Simulation summary

Sr-Eu compound SrEu (space group Cmmm) by r2SCAN -> net magnetization 0.00 μB per atom
δ-MoN (space group P6$_{3}$mc), (0001) in-plane biaxial strain of +1.5% by PBE -> atomic volume 10.3 Å3/atom; vs measured: unstrained MoN (P63mc): volume = 10.01 Å³/atom (diffraction)